In experiments on Al2TiO5 (pseudobrookite, Cmcm), a = 3.6 Å (Cmcm setting, single-crystal X-ray diffraction, on the paper's own axes). In experiments on unstrained Al2TiO5 (Cmcm), the density is 3.68 g/cm³ (theoretical full density).
Task: estimate the r²SCAN result for tialite (Al₂TiO₅) (-1% uniaxial strain along [001]).
Answer: lattice constant a 3.607 Å, lattice constant b 9.356 Å, lattice constant c 9.574 Å, density 3.738 g/cm³, mean distance to the nearest neighbour 1.851 Å and shortest distance from Ti to its first shell of neighbours 1.830 Å

Experiment gives SrPtAs (P63/mmc) a = 4.246, c = 8.967 Å (modified Ni2In type).
Task: estimate the r²SCAN result for SrPtAs (space group P63/mmc).
Answer: lattice constant a 4.261 Å, lattice constant c 9.048 Å, density 8.348 g/cm³, mean distance to the nearest neighbour 2.754 Å and shortest distance from Pt to another atom 2.460 Å

Q: What does r²SCAN give for SrHgSn (space group P63mc)?
A: The lattice constant a is 4.929 Å, the lattice constant c is 8.357 Å, the density is 7.685 g/cm³ and the mean distance to the nearest neighbour is 3.053 Å.

Q: What does r²SCAN give for Mg₂ZnO₃ (space group P3m1, trigonal) (at 6 GPa)?
A: The lattice constant a is 3.235 Å, the lattice constant c is 14.98 Å, the density is 3.962 g/cm³, the mean distance to the nearest neighbour is 1.943 Å, the shortest distance from Mg to its first shell of neighbours is 1.933 Å and the longest distance from Mg to its first shell of neighbours is 1.962 Å.

Q: What does r²SCAN give for GaAlPSb (space group P-4m2) (at 4.5 GPa)?
A: The lattice constant a is 4.025 Å, the lattice constant c is 11.42 Å, the density is 4.480 g/cm³, the mean distance to the nearest neighbour is 2.422 Å, the shortest distance from Sb to its first shell of neighbours is 2.556 Å and the longest distance from Sb to its first shell of neighbours is 2.572 Å.

Q: What does r²SCAN+D3(BJ) give for HfTi₂S₆ (space group P3̄1m, trigonal) (-1% biaxial strain in the (0001) plane)?
A: The lattice constant a is 5.974 Å, the lattice constant c is 5.783 Å, the density is 4.334 g/cm³, the mean distance to the nearest neighbour is 2.433 Å, the shortest distance from S to its first shell of neighbours is 2.424 Å and the longest distance from S to its first shell of neighbours is 2.506 Å.

Task: estimate the r²SCAN result for YSc2InN (space group P4/mmm) (+1.5% uniaxial strain along [110]).
Answer: lattice constant a 4.533 Å, lattice constant c 4.737 Å, density 5.250 g/cm³, mean distance to the nearest neighbour 2.469 Å, shortest distance from N to its first shell of neighbours 2.266 Å and longest distance from N to its first shell of neighbours 2.368 Å

Task: estimate the r²SCAN result for Ga₃AlN₃P (space group P3m1, trigonal).
Answer: lattice constant a 3.329 Å, lattice constant c 11.04 Å, density 4.847 g/cm³ and mean distance to the nearest neighbour 1.975 Å